Simulation summary

1. intermetallic Co5Pt4Ni4 [#87]: PET-OMat-S (machine-learned potential) bulk elastic modulus 147 GPa
2. Mo3Co2NiSi3 [P3m1]: DFT (PBEsol) bulk elastic modulus 206 GPa
3. intermetallic ZrTi3Ni8 [#71]: PET-OMat-S (machine-learned potential) bulk elastic modulus 162 GPa
4. lutetium scandium carbide Lu3ScC3 [#9]: DFT (r2SCAN) bulk elastic modulus 104 GPa
5. titanium iridium silicide TiIrSi [#187]: PET-MAD-S 1.6 (machine-learned potential) bulk elastic modulus 178 GPa
6. InGa3N2Sb2 [#160]: PET-MAD-S 1.6 (machine-learned potential) bulk elastic modulus 72 GPa
7. Pd8SbP2 [C2/m]: PET-OMAD-S (machine-learned potential) bulk elastic modulus 166 GPa
8. Zr4Co3Rh3Ni6 [Fmmm]: PET-OMat-S (machine-learned potential) bulk elastic modulus 175 GPa
9. AgAuIn4 [I422]: DFT (r2SCAN) bulk elastic modulus 67 GPa
10. cadmium zinc telluride CdZnTe2 [#122]: PET-OMat-S (machine-learned potential) bulk elastic modulus 38 GPa
11. Zn4SnGeSi2As8 [#1]: PET-OMat-S (machine-learned potential) bulk elastic modulus 57 GPa
12. cobalt nickel boride CoNiB [#43]: DFT (PBEsol) bulk elastic modulus 254 GPa
13. intermetallic Ti2MoCr3 [#123]: DFT (r2SCAN) (remark: doubtful: a missing or small moment may come from starting with too little spin, or none) bulk elastic modulus 198 GPa
14. niobium vanadium carbide Nb2VC2 [#127]: DFT (PBEsol) bulk elastic modulus 293 GPa
15. BaZrN2 [I-42d]: DFT (PBEsol) bulk elastic modulus 86 GPa
16. Cs3Rb2CuBiSb [#160]: BLYP bulk elastic modulus 12 GPa
17. Cu2Al2S3Te [#5]: DFT (r2SCAN) bulk elastic modulus 77 GPa
18. intermetallic Y4RuCu2Zn [#166]: DFT (PBEsol) bulk elastic modulus 84 GPa
19. sodium lithium rhodium sulfide NaLi2Rh3S6 [#148]: rev-vdW-DF2 bulk elastic modulus 74 GPa
20. lithium strontium ruthenium oxide LiSr2RuO6 [#87]: DFT (PBEsol) (remark: doubtful) bulk elastic modulus 97 GPa
21. intermetallic CoNi2Pt2Pd [#119]: EAM (force field) bulk elastic modulus 214 GPa
22. rubidium lithium cadmium telluride RbLiCdTe2 [#119]: hybrid DFT (HSE06) bulk elastic modulus 19 GPa
23. scandium lead bismuth oxide ScPb2BiO6 [#14]: MACE-MPA-0 (machine-learned potential) bulk elastic modulus 120 GPa
24. Y2SbTe [#123]: PET-OMAD-S (machine-learned potential) bulk elastic modulus 64 GPa
25. intermetallic IrRhZnAl [#215]: DFT (PBEsol) bulk elastic modulus 225 GPa
26. zirconium tungsten nitride Zr3W3N4 [#5]: DFT (PBEsol) bulk elastic modulus 281 GPa
27. zirconium molybdenum silicide Zr2MoSi6 [#21]: DFT (PBEsol) bulk elastic modulus 162 GPa
28. SnGe3C2 [#156]: DFT (PBEsol) bulk elastic modulus 100 GPa
29. intermetallic Ca3Zn2Cd2 [#71]: hybrid DFT (HSE06) bulk elastic modulus 31 GPa
30. In4AsSb3 [#121]: MACE-MPA-0 (machine-learned potential) bulk elastic modulus 43 GPa
31. AsS [#12]: rVV10 bulk elastic modulus 24 GPa [lab value: AsS (P21/c): bulk modulus 8.1 GPa (energy-dispersive X-ray diffraction)]
32. Sc6CuTeSe [#174]: hybrid DFT (HSE06) bulk elastic modulus 77 GPa